First-principles data

Crystal & Space group & experiment & Functional & Average volume per atom [Å3/atom] \\
\hline
LaSiGe & #191 & - & r2SCAN & 23.0 \\
SnZn2CuSr & #44 & - & r²SCAN+rVV10+SOC & 20.6 \\
L12 Co3Ta & - & volume 12.36 Å³/atom (diffraction) & OFR2 & 11.6 \\
PbO2 & C2/m & PbO2 (P42/mnm): volume 13.88 Å³/atom (diffraction) & PET-MAD-S 1.6 (machine-learned potential) & 14.6 \\
antimony sulfide bromide (SbSBr) & #12 & SbSBr (Pnma): volume 26.01 Å³/atom (diffraction) & HSE06+D3 & 27.9 \\
PbSr4TeSe4 & #87 & - & r2SCAN & 31.9 \\
SnTiS4 & #82 & - & r2SCAN & 26.9 \\
W4S5Se3 & #156 & - & CHGNet 0.3.0+D3(BJ) (machine-learned potential) & 18.5 \\